First-principles data

At the r2SCAN+rVV10 level, BOF [Cmc21] shows a wavenumber of the strongest IR band of 1226 cm⁻¹, a band strength A of the most intense infrared absorption of 1397 km/mol per formula unit, a volume-normalised total infrared band strength of 76.97 km/mol per Å³, a fraction of the total IR intensity in the strongest line of 62 % and an ω_max(Γ) without LO-TO splitting of 1397 cm⁻¹.
According to r2SCAN, orthorhombic TlYF₆ (thallium yttrium fluoride) [Amm2] has a wavenumber of the strongest IR band of 211 cm⁻¹, a band strength A of the most intense infrared absorption of 522 km/mol per formula unit, a volume-normalised total infrared band strength of 24.31 km/mol per Å³, a fraction of the total IR intensity in the strongest line of 22 % and an ω_max(Γ) without LO-TO splitting of 452 cm⁻¹.
According to r2SCAN+rVV10, monoclinic Bi₂GaAlO₆ (bismuth gallium aluminum oxide) [Pm] (remark: with a line 90% as strong at 266 cm⁻¹) has a wavenumber of the strongest IR band of 463 cm⁻¹.
According to r2SCAN+rVV10, Sb2O3 [Cmc21] has a wavenumber of the strongest IR band of 163 cm⁻¹, a band strength A of the most intense infrared absorption of 2340 km/mol per formula unit, a volume-normalised total infrared band strength of 55.63 km/mol per Å³, a fraction of the total IR intensity in the strongest line of 49 % and an ω_max(Γ) without LO-TO splitting of 744 cm⁻¹. When Sb2O3 (Pccn) is measured, the highest zone-centre phonon is 683 cm⁻¹ (by Raman scattering).
According to r2SCAN+rVV10, GaIrS3 [Cmc21] has a wavenumber of the strongest IR band of 450 cm⁻¹, a band strength A of the most intense infrared absorption of 128 km/mol per formula unit, a volume-normalised total infrared band strength of 5.91 km/mol per Å³, a fraction of the total IR intensity in the strongest line of 23 % and an ω_max(Γ) without LO-TO splitting of 450 cm⁻¹.